Simulation summary

[PBEsol] HfZrN in No. 65: density of states N(E) averaged over approximately EF ± 0.2 eV = 0.468 states/eV per atom
[PBEsol] WAl3 in No. 139: cell volume per atom = 14.9 Å3/atom
[MACE-MPA-0 (machine-learned potential)] Cs2SnI6 in Fm-3m, +1% biaxial strain in the (110) plane (remark: without LO-TO splitting): highest-frequency Γ mode without LO–TO splitting = 148 cm^-1
[MACE-MPA-0 (machine-learned potential)] AgRuOS in R3m: cell volume per atom = 14.0 Å3/atom
[PBEsol] rock-salt LiBr in No. 225, +5.4% shear strain between [001] and [110]: ε∞ (isotropic average) = 3.547, static refractive index n(0) averaged over directions = 1.883; vs experimental value: unstrained LiBr (Fm-3m): electronic permittivity = 3.22, refractive index = 1.784 (at 589.3 nm)
[AM05] ZrSF2 in P4/mmm: calculated energy band gap = 1.12 eV
[PBE+U] Fe3SbO4F3 in No. 155: net spin moment = 0.00 Bohr magnetons per atom
[r2SCAN] delta′-NbN in P63/mmc: B0 = 335 GPa; vs experimental value: NbN (hexagonal epsilon-NbN, P63/mmc): bulk modulus = 373.3 GPa (ceramic, 300 K, ultrasonic interferometry)
[PBEsol] LiIr in No. 187: minimum optical phonon frequency ω_min at the Γ point (imaginary modes negative) = 193.8 cm^-1
[MACE-MPA-0 (machine-learned potential)] LaBiAl2O6 in No. 155, +2% biaxial strain in the (0001) plane: strain energy = 10.95 meV per atom, mean in-plane stress σ∥ (positive = tensile) = 7.593 GPa
[WC] MgGeN2 in No. 160, +1.6% biaxial strain in the (0001) plane, other dimensions held: calculated energy band gap = 0.00 eV; vs experimental value: MgGeN2 (Pna21): band gap = 4.28 eV (film, optical transmittance)
[PBE0@PBE] HCdOCl in P63mc: calculated energy band gap = 4.61 eV
[PBE] NaMnF4 in No. 14, no spin: calculated energy band gap = 0.00 eV
[PBE+rVV10L] B2 WMo, +1.5% biaxial strain in the (001) plane: cell volume per atom = 16.2 Å3/atom
[r2SCAN] AgCuAl in C2/m: a = 9.078 angstrom, b = 2.859 angstrom, lattice constant c = 7.283 angstrom, ρ_calc = 7.544 g/cm^3, average nearest-neighbor distance = 2.638 angstrom, β (conventional cell) = 112.5 deg
[PBE+D3(BJ)] Nb2SSe3 in P-6m2, +1% biaxial strain in the (0001) plane: a = 3.432 angstrom, lattice constant c = 24.66 angstrom, ρ_calc = 6.005 g/cm^3, average nearest-neighbor distance = 2.559 angstrom, smallest first-neighbour distance of selenium = 2.596 angstrom, d_max from Se to its first coordination shell = 2.615 angstrom
[r2SCAN] CoAgSi2 in No. 26: density of states N(E) averaged over approximately EF ± 0.2 eV = 0.348 states/eV per atom
[LDA] hcp Ti: cell volume per atom = 16.1 Å3/atom; vs experimental value: volume = 17.64 Å³/atom (diffraction)
[r2SCAN] SnGeS3Se in No. 46: cell volume per atom = 22.6 Å3/atom
[LDA] KAlO2 in Fd-3m: cell volume per atom = 15.5 Å3/atom; vs experimental value: KAlO2 (Pbca): volume = 14.35 Å³/atom (diffraction)
[PET-OMat-S (machine-learned potential)] GeWO5 in No. 107 (remark: without LO-TO splitting): highest-frequency Γ mode without LO–TO splitting = 1015 cm^-1
[PET-OMat-S (machine-learned potential)] A15 V3Si in Pm-3n, +3% biaxial strain in the (001) plane: cell volume per atom = 13.4 Å3/atom; vs experimental value: unstrained V3Si (Pm-3n): volume = 13.03 Å³/atom (diffraction)
[PBE] WMo3Te8 in No. 6, +2% uniaxial strain along [010]: density of states N(E) averaged over approximately EF ± 0.4 eV = 0.349 states/eV per atom
[rigid-ion Morse (force field)] Ge3SiO8 in No. 65, +3% biaxial strain in the (001) plane: strain energy = 21.84 meV per atom, mean in-plane stress σ∥ (positive = tensile) = 11.70 GPa
[PET-OMat-S (machine-learned potential)] Co2PI in No. 187: cell volume per atom = 15.9 Å3/atom
[PBE] MgTiO3 in No. 140, at 2 GPa: a = 5.291 angstrom, lattice constant c = 7.524 angstrom, ρ_calc = 3.790 g/cm^3, average nearest-neighbor distance = 1.992 angstrom, smallest first-neighbour distance of oxygen = 1.881 angstrom, d_max from O to its first coordination shell = 1.970 angstrom; vs experimental value: MgTiO3 (R-3) at ambient pressure: density = 3.91 g/cm³ (298 K)
[r2SCAN] Cd6SeTe5 in No. 10: ρ_calc = 6.960 g/cm^3, average nearest-neighbor distance = 2.897 angstrom, a = 7.454 angstrom, b = 4.247 angstrom, lattice constant c = 10.49 angstrom, β (conventional cell) = 90.21 deg
[r²SCAN+rVV10] Mo2SSe3 in P-3m1, +1.5% biaxial strain in the (0001) plane, other dimensions held: me* = 0.64 m₀
[PET-OMat-S+D3(BJ) (machine-learned potential)] ZrGeTe in P4/nmm, +1.2% uniaxial strain along [001] (remark: without LO-TO splitting): highest-frequency Γ mode without LO–TO splitting = 237 cm^-1
[PBEsol] WS3 in No. 113: cell volume per atom = 25.0 Å3/atom
[HSE06@PBE] BeCl2 in Fm-3m: calculated lowest direct bandgap = 3.177 eV
[PBE] B2 CoAl in Pm-3m (remark: doubtful): density of states N(E) averaged over approximately EF ± 0.2 eV = 0.447 states/eV per atom